DFT results

| formula | space group | experiment | functional | remark | calculated bandgap [eV] |
|---|---|---|---|---|---|
| C$_{8}$H$_{9}$F$_{8}$N$_{4}$NiP | No. 15 | - | HSE06 hybrid DFT | - | 3.92 |
| In2AlAs3 | I-4m2 | - | HSE06 hybrid DFT | - | 1.13 |
| C$_{4}$H$_{8}$Cl$_{3}$MoO$_{2}$ | No. 2 | - | r2SCAN+rVV10 | - | 1.68 |
| NaAcNbN$_{3}$ | No. 15 | - | HSE06 hybrid DFT | - | 1.70 |
| Cs$_{2}$PaUO$_{6}$ | No. 225 | - | HSE06 hybrid DFT | - | 3.80 |
| CdNp4O12 | P-1 | - | HSE06 hybrid DFT | - | 2.91 |
| Pd3Au12Zn | P4/mmm | - | r2SCAN meta-GGA | - | 0.00 |
| SrCa2AuN | P4/mmm | - | r2SCAN meta-GGA | - | 0.00 |
| CsCrP$_{2}$Se$_{7}$ | No. 5 | - | HSE06 hybrid DFT | - | 2.42 |
| SrGa$_{2}$Te$_{4}$ | No. 66 | SrGa2Te4 (I4/mcm): band gap = 0.93 eV (powder, 295 K, diffuse reflectance) | HSE06 hybrid DFT | - | 1.07 |
| NaPrSe$_{2}$ | No. 166 | - | HSE06 hybrid DFT | 4f levels left out | 2.49 |
| FrTlMnCl4 | P21/m | - | HSE06 hybrid DFT | - | 4.69 |
| CsMn$_{2}$GeCl$_{8}$ | No. 147 | - | HSE06 hybrid DFT | - | 1.02 |
| Na$_{2}$Pb$_{3}$NpSe$_{6}$ | No. 12 | - | r2SCAN+rVV10 | - | 0.98 |
| Mg$_{2}$PdPt$_{6}$ | No. 136 | - | r2SCAN meta-GGA | - | 0.00 |
| Ba$_{6}$AuP$_{3}$ | No. 11 | - | r2SCAN+rVV10 | - | 0.12 |
| orthorhombic manganese germanium nitride | - | band gap = 2.5 eV (powder, diffuse reflectance) | HSE06 hybrid DFT | - | 2.81 |
| Au$_{4}$I$_{3}$Cl | No. 35 | - | HSE06 hybrid DFT | - | 2.07 |
| Hf3Fe2Ru | P4/mmm | - | r2SCAN meta-GGA | - | 0.00 |
| Sr5Au5Zn2 | C2/m | - | r2SCAN meta-GGA | - | 0.00 |
| Ni$_{2}$Pd$_{5}$Pt$_{2}$ | No. 12 | - | r2SCAN meta-GGA | - | 0.00 |
| C4H12N2O10Se2V2 | P21/c | - | HSE06 hybrid DFT | - | 4.24 |
| Mg$_{5}$Pd$_{2}$ZnIn$_{2}$ | No. 127 | - | r2SCAN meta-GGA | - | 0.00 |
| RbCu$_{2}$HfCl$_{8}$ | No. 2 | - | HSE06 hybrid DFT | - | 1.08 |